Simulation summary

crystal  space group  system  experiment  theory  remark  result
Fe2As  P4/nmm  -  -  r2SCAN+D4  -  elastic stiffness constant C33 205 GPa; elastic stiffness constant C44 20.0 GPa; elastic stiffness constant C66 54.0 GPa
D022 TaAl3  I4/mmm  -  formation enthalpy = -26.1 kcal/mol (298 K)  vdW-DF-cx  -  ΔE_f -0.31 eV per atom
Ba4Ru3O10  Cmce, no. 64  -  ordered moment = 1 μB (for Ru, roughly, the largest, on the Ru at the trimers' ends)  r2SCAN0  -  spin contribution to the Ru magnetic moment 1.48 Bohr magnetons
B2 ScCu  Pm-3m  -  volume = 17.26 Å³/atom (diffraction)  BEEF-vdW  -  atomic volume 17.5 Å^3/atom
AgI  F-43m  -  refractive index = 2.22 (sphalerite, at 589 nm); AgI (iodyrite, P63mc): size of the birefringence = 0.01 (single crystal, at 589 nm)  B3LYP  of the electrons alone, at long wavelengths  refractive index (RI) 2.04; optical birefringence 0.000
AgBiP2S6  P-1, no. 2  -  volume = 21.67 Å³/atom (293 K, diffraction)  revPBE  it relaxed far from the starting structure  atomic volume 33.4 Å^3/atom
aragonite CaCO3  Pnma  on the r2SCAN structure  refractive index = 1.63 (aragonite, at 589 nm, mean of principal indices), size of the birefringence = 0.155 (aragonite, at 589 nm, gamma minus alpha)  r2SCAN with independent particles and G0W0's gap, at 589 nm  -  refractive index (RI) 1.61; optical birefringence 0.156
rock-salt LiCl  Fm-3m  on the r2SCAN structure  refractive index = 1.662 (at 589 nm, 298 K)  r2SCAN with independent particles and G0W0's gap, at 589 nm  -  refractive index (RI) 1.65; optical birefringence 0.000
D019 Mn3Ge  -  -  Mn3Ge (D0_22, I4/mmm): saturation moment per atom = 0.23 μB (298 K, composition Mn3.4Ge)  PBE+D3  in its own antiferromagnetic order  magnetic moment per atom 0.00 μ_B/atom
monoclinic zirconium(IV) oxide  P2_1/c, no. 14  -  band gap = 5.5 eV  LAK  -  calculated bandgap 4.29 eV
chalcopyrite zinc germanium diphosphide  -  -  volume = 20.05 Å³/atom (diffraction)  PBEsol, at 300 K with vibrations, on the crystal relaxed again in that  -  atomic volume 19.8 Å^3/atom
D022 vanadium trialuminide  -  -  formation enthalpy = -111 kJ/mol (at 298 K, by calorimetry)  vdW-DF3-opt2  -  ΔE_f -0.28 eV per atom
strontium gallium sulfide  Fddd, no. 70  -  -  r2SCANh  of the electrons alone, at long wavelengths  refractive index (RI) 2.16; optical birefringence 0.205
calcium silicon nitride  Pbca, no. 61  -  -  r2SCAN+rVV10  -  cohesive energy 5.65 eV per atom
rock-salt LiBr  Fm-3m  on the r2SCAN structure  optical gap = 7.2 eV (lowest absorption peak)  HSE06 hybrid DFT  -  calculated bandgap 6.19 eV
BaEr2ZnO5  Pnma, no. 62  -  volume = 13.61 Å³/atom (diffraction)  r2SCAN+D4  -  atomic volume 13.4 Å^3/atom